When rhombohedral Tl8Ge5O14 in R-3c, no. 167 is calculated with HSE06, the theoretical smallest direct band-gap energy Eg,dir is 3.17 eV, the theoretical Eg^SOC is 3.06 eV, the ρ is 6.68 g/cm^3 and the formation energy with respect to competing phases is -38 meV/atom.
We ran HSE06 on triclinic GdLu6AlMo12O48 in P1, no. 1 and found that its theoretical smallest direct band-gap energy Eg,dir is 5.35 eV.
When Tl4MoO5 in I-4 is calculated with HSE06, the theoretical smallest direct band-gap energy Eg,dir is 3.08 eV and the theoretical Eg^SOC is 2.52 eV.
When cubic Cd6SnO8 in Fm-3m, no. 225 is calculated with HSE06, the theoretical smallest direct band-gap energy Eg,dir is 1.44 eV, the ρ is 7.44 g/cm^3 and the formation energy with respect to competing phases is 14 meV/atom.
We ran HSE06 on orthorhombic GeAs2O5 in Pbcn, no. 60 and found that its theoretical smallest direct band-gap energy Eg,dir is 1.79 eV and its theoretical Eg^SOC is 1.79 eV.
When monoclinic CuMgBeAlS4 in P21, no. 4 is calculated with HSE06, the theoretical smallest direct band-gap energy Eg,dir is 3.61 eV.
We ran HSE06 on rhombohedral Sr3V2O8 in R-3m, no. 166 and found that its theoretical smallest direct band-gap energy Eg,dir is 5.48 eV and its theoretical Eg^SOC is 5.29 eV. In the lab, Sr3V2O8 (R-3m) shows a band gap of 3.75 eV (powder, UV-vis diffuse reflectance) and an optical gap of 3.75 eV (powder, diffuse reflectance edge).
We ran HSE06 on CuPt-ordered In2AsP and found that its theoretical smallest direct band-gap energy Eg,dir is 0.77 eV and its theoretical Eg^SOC is 0.67 eV.